First-principles data

Q: What does vdW-DF3-opt2 give for C14 Laves phase NbFe2 [No. 194]?
A: The mean atomic volume is 12.6 Å³/atom.

Measurements on MgNi3C (Pm-3m) find a = 3.812 Å (cubic anti-perovskite).
Q: What does r2SCAN give for MgNi3C [No. 221]?
A: The a-axis lattice constant is 3.784 Å.

In the lab, PtS (P42/mmc) shows a volume of 18.36 Å³/atom (diffraction).
Q: What does r2SCAN+D4 give for cooperite (PtS)?
A: The mean atomic volume is 18.5 Å³/atom.

Task: estimate the LAK result for LiN3 [C2/m].
Answer: mean atomic volume 10.7 Å³/atom

In the lab, AlTi4N3 (P63/mmc) shows a volume of 11.33 Å³/atom (diffraction).
Task: estimate the PBE+D3 result for AlTi4N3 [P63/mmc].
Answer: mean atomic volume 11.0 Å³/atom

Experiment gives LaCoGe3 (I4mm) a volume of 18.67 Å³/atom (diffraction).
Task: estimate the LDA result for LaCoGe3 [No. 107].
Answer: mean atomic volume 17.6 Å³/atom

In the lab, Al2O3 (R-3c) shows a = 4.76, c = 12.991 Å (hexagonal, single crystal).
Task: estimate the rVV10 result for corundum (Al2O3).
Answer: a-axis lattice constant 4.825 Å and c lattice constant 13.147 Å

Task: estimate the RPBE result for cadmoindite (CdIn2S4).
Answer: formation energy from the elements -0.56 eV atom⁻¹

Experimentally, CsBiGeS4 (P21/c) has a volume of 28.72 Å³/atom (153 K, diffraction).
Task: estimate the HSE06 result for CsBiGeS4 [No. 14].
Answer: mean atomic volume 30.6 Å³/atom

As measured, Ru3Sn7 (Im-3m) has a = 9.353 Å (293 K, diffraction).
Q: What does optB88-vdW give for Ru3Sn7 [No. 229]?
A: The a-axis lattice constant is 9.480 Å.

Experiment gives Ta2NiS5 (Cmcm) a band gap of 0.27 eV (orthorhombic layered Cmcm, single crystal, infrared spectroscopy).
Q: What does HLE17 give for Ta2NiS5 [Cmcm] (on the r2SCAN+rVV10 structure)?
A: The theoretical smallest direct band-gap energy E_g,dir is 0.05 eV.

Experiment gives La3CuGeSe7 (P63) a volume of 25.46 Å³/atom (diffraction).
Q: What does SCAN give for La3CuGeSe7 [P63]?
A: The mean atomic volume is 25.7 Å³/atom.

When NiO (Fm-3m) is measured, the volume is 9.08 Å³/atom (diffraction).
Q: What does r2SCAN+U, at 300 K with vibrations give for NiO [Fm-3m]?
A: The mean atomic volume is 9.3 Å³/atom.

When CrSb2 (Pnnm) is measured, the volume is 22.59 Å³/atom (diffraction).
Task: estimate the rVV10 result for CrSb2 [Pnnm].
Answer: mean atomic volume 23.8 Å³/atom

In experiments on Rb2CO3 (P21/c), the volume is 17.97 Å³/atom (diffraction).
Q: What does revPBE give for Rb2CO3 [P21/c] (remark: it relaxed far from the starting structure)?
A: The mean atomic volume is 20.9 Å³/atom.

Task: estimate the r2SCAN+D3 result for CuSe3Br [Pmna].
Answer: aggregate shear modulus 13.2 GPa, E_iso 33.4 GPa, isotropic Poisson's ratio 0.270, elastic constant C11 79.6 GPa, elastic constant C12 12.9 GPa and elastic constant C13 24.1 GPa

Task: estimate the r2SCAN result for L21 Pd2MnSn.
Answer: atomization energy per atom 4.19 eV atom⁻¹

Q: What does revPBE+D3 give for HfAu3 [Pmmn]?
A: The a-axis lattice constant is 4.780 Å, the b lattice parameter is 5.972 Å and the c lattice constant is 4.901 Å.

Q: What does BLYP give for cubic Laves phase CeAl2?
A: The total magnetic moment per atom is 0.33 Bohr magnetons per atom.

Task: estimate the PBE0 result for ZnSO4·7H2O [No. 19].
Answer: elastic constant C33 34.0 GPa, elastic constant C44 11.4 GPa and elastic constant C66 18.5 GPa

In experiments on ZnS (F-43m), the band gap is 3.54 eV (zincblende, 300 K, direct).
Q: What does HSEsol give for zinc blende ZnS?
A: The theoretical energy gap is 3.29 eV.

Experimentally, AgBiP2Se6 (R-3) has a = 6.644, c = 39.636 Å (powder X-ray diffraction).
Task: estimate the revPBE result for AgBiP2Se6 [R-3] (remark: it relaxed far from the starting structure).
Answer: a-axis lattice constant 6.853 Å and c lattice constant 57.760 Å

As measured, LaBr3 (P63/m) has a = 7.965, c = 4.512 Å.
Task: estimate the PBEsol result for hexagonal LaBr3.
Answer: a-axis lattice constant 7.923 Å and c lattice constant 4.449 Å

When KGaSnSe4 (γ, cubic, Pa-3) is measured, the band gap is 2.1 eV.
Q: What does HSE06 give for KGaSnSe4 [I222] (on the r2SCAN+rVV10 structure)?
A: The theoretical smallest direct band-gap energy E_g,dir is 2.63 eV.

Task: estimate the r2SCAN+rVV10 result for orthorhombic PdS2 [No. 61].
Answer: atomization energy per atom 3.88 eV atom⁻¹

Experimentally, CdSiAs2 (I-42d) has a formation enthalpy of -74.5 kJ/mol.
Task: estimate the vdW-DF2 result for chalcopyrite CdSiAs2.
Answer: formation energy from the elements -0.09 eV atom⁻¹

As measured, Li2ZnGe (F-43m) has a = 6.14 Å.
Q: What does r2SCAN0 give for Li2ZnGe [F-43m]?
A: The a-axis lattice constant is 6.087 Å.

Measurements on Dy4GaSbS9 (Aea2) find a band gap of 2.58 eV (orthorhombic).
Q: What does PBE0 give for Dy4GaSbS9 [No. 41] (using the r²SCAN-relaxed structure) (remark: 4f levels left out)?
A: The theoretical energy gap is 3.82 eV.

Measurements on Ag2WO4 (Fd-3m) find a = 9.335 Å (powder X-ray diffraction).
Q: What does HSE06 give for γ-Ag2WO4 [Fd-3m]?
A: The a-axis lattice constant is 9.435 Å.

Task: estimate the RPBE result for BaGd2ZnO5 [No. 62].
Answer: clamped-ion dielectric permittivity ε(∞) 4.75

As measured, ZrNi5 (F-43m) has a = 6.71 Å (powder X-ray diffraction).
Q: What does PBE+D3 give for AuBe5-type ZrNi5 [F-43m]?
A: The a-axis lattice constant is 6.631 Å.

Task: estimate the PBE0 result for NaInTe2 [No. 140].
Answer: theoretical smallest direct band-gap energy E_g,dir 2.24 eV